DFT results

At the DFT-HSE06 level, monoclinic C13H13NO2 (Cc) shows a calculated least direct gap of 4.65 eV and a calculated band gap with spin-orbit coupling of 4.63 eV.

According to r2SCAN+U+rVV10, cubic WFr2I6 (Fm-3m) has a calculated least direct gap of 1.02 eV and a calculated band gap with spin-orbit coupling of 0.81 eV.

According to r2SCAN+rVV10, triclinic C8H6BrN3O2 (P-1) has a calculated least direct gap of 3.16 eV.

At the DFT-HSE06 level, orthorhombic SnGaI2Cl (Cmcm) shows a calculated least direct gap of 2.51 eV, a calculated band gap with spin-orbit coupling of 2.21 eV and a calculated least direct gap with spin-orbit coupling of 2.24 eV.

At the DFT-HSE06 level, K3Sm2HoTe6 (C2/m) (remark: 4f levels left out) shows a calculated least direct gap of 2.53 eV, a calculated band gap with spin-orbit coupling of 1.58 eV and a calculated least direct gap with spin-orbit coupling of 2.40 eV.

According to DFT-HSE06, trigonal K3ScB2O6 (P-3m1) has a calculated least direct gap of 4.51 eV and a calculated band gap with spin-orbit coupling of 4.51 eV.

At the DFT-HSE06 level, rhombohedral ScNb3P6O24 (R3) shows a calculated least direct gap of 4.59 eV and a calculated band gap with spin-orbit coupling of 4.56 eV.

According to DFT-HSE06, orthorhombic HgLiCl3 (Cmc21) has a calculated least direct gap of 3.23 eV, a calculated band gap with spin-orbit coupling of 3.21 eV and a calculated least direct gap with spin-orbit coupling of 3.21 eV.

At the r2SCAN+rVV10 level, tetragonal LaTl5Cl8 (I-4) shows a calculated least direct gap of 3.77 eV and a calculated band gap with spin-orbit coupling of 3.43 eV.

According to DFT-HSE06, olivine magnesium orthogermanate has a calculated least direct gap of 5.47 eV and a calculated band gap with spin-orbit coupling of 5.47 eV. Experimentally, Mg2GeO4 (spinel, Fd-3m) has an optical gap of 5.1 eV (film, spectroscopic ellipsometry).

According to DFT-HSE06, tetragonal Mn3Ra2Sb2O2 (I4/mmm) has a calculated least direct gap of 1.00 eV.

At the DFT-HSE06 level, rhombohedral BTO shows a calculated least direct gap of 4.33 eV and a calculated band gap with spin-orbit coupling of 3.95 eV. Measurements on BaTiO3 (tetragonal perovskite) find a band gap of 3.2 eV (approximate value). Measurements on BaTiO3 (tetragonal, P4mm) find a smallest direct gap of 3.13 eV (single crystal, 298 K, from k^2 extrapolation, optical absorption edge).

According to DFT-HSE06, tetragonal MgKAs (P4/nmm) has a calculated least direct gap of 2.06 eV and a calculated band gap with spin-orbit coupling of 1.94 eV.

According to DFT-HSE06, monoclinic K2Cr4O13 (potassium tetrachromate) (Pc) has a calculated least direct gap of 3.34 eV and a calculated band gap with spin-orbit coupling of 3.34 eV.

At the DFT-HSE06 level, monoclinic SnNa4KSb3 (P21/c) shows a calculated least direct gap of 1.11 eV, a calculated band gap with spin-orbit coupling of 0.71 eV and a calculated least direct gap with spin-orbit coupling of 1.02 eV.

At the DFT-HSE06 level, monoclinic MnBa2O3 (C2/c) shows a calculated least direct gap of 3.51 eV.

According to DFT-HSE06, tetragonal AgRb5O2S (P4/mmm) has a calculated least direct gap of 2.62 eV and a calculated band gap with spin-orbit coupling of 2.57 eV.

At the DFT-HSE06 level, orthorhombic MnGeO4 (Cmmm) shows a calculated least direct gap of 2.16 eV.

According to DFT-HSE06, orthorhombic TlNa4Cl5 (Immm) has a calculated least direct gap of 3.83 eV, a calculated band gap with spin-orbit coupling of 3.56 eV and a calculated least direct gap with spin-orbit coupling of 3.57 eV.

According to DFT-HSE06, monoclinic C4H4BrN2O3Rb (P21/c) has a calculated least direct gap of 4.41 eV and a calculated band gap with spin-orbit coupling of 4.33 eV.

At the DFT-HSE06 level, CsCl-type rubidium iodide shows a calculated least direct gap of 4.83 eV, a calculated band gap with spin-orbit coupling of 4.47 eV and a calculated least direct gap with spin-orbit coupling of 4.47 eV. In the lab, RbI (NaCl structure, Fm-3m) shows a band gap of 6.15 eV. In the lab, RbI (rocksalt, Fm-3m) shows a band gap of 6.1 eV.

At the DFT-HSE06 level, rhombohedral Ni2BiTbO6 (R3) (remark: 4f levels left out) shows a calculated least direct gap of 2.32 eV and a calculated band gap with spin-orbit coupling of 2.16 eV.

According to DFT-HSE06, monoclinic ZnCr2O7 (zinc dichromate) (P21) has a calculated least direct gap of 3.84 eV and a calculated band gap with spin-orbit coupling of 3.73 eV.

According to DFT-HSE06, triclinic RuCoRbF6 (P-1) has a calculated least direct gap of 2.53 eV.

According to DFT-HSE06, rhombohedral UBi3K3S8 (R-3m) has a calculated least direct gap of 2.42 eV.

According to DFT-HSE06, C7H8N2S (P21/c) has a calculated least direct gap of 3.74 eV and a calculated band gap with spin-orbit coupling of 3.74 eV.

According to DFT-HSE06, triclinic C15H17Cl2NO2 (P-1) has a calculated least direct gap of 3.53 eV and a calculated band gap with spin-orbit coupling of 3.51 eV.

At the DFT-HSE06 level, orthorhombic TmTbS2Cl2 (Pmm2) (remark: 4f levels left out) shows a calculated least direct gap of 3.80 eV.

At the r2SCAN+rVV10 level, triclinic C10H16O5 (P1) shows a calculated least direct gap of 5.99 eV.

At the r2SCAN+rVV10 level, triclinic C12H24N10O8Zn (P-1) shows a calculated least direct gap of 3.45 eV.

At the DFT-HSE06 level, NaGaSi3O8 (P-1) shows a calculated least direct gap of 6.50 eV and a calculated band gap with spin-orbit coupling of 6.48 eV.

At the DFT-HSE06 level, hexagonal K3Mo2Cl9 (potassium nonachlorodimolybdate(III)) (P63/m) shows a calculated least direct gap of 3.67 eV.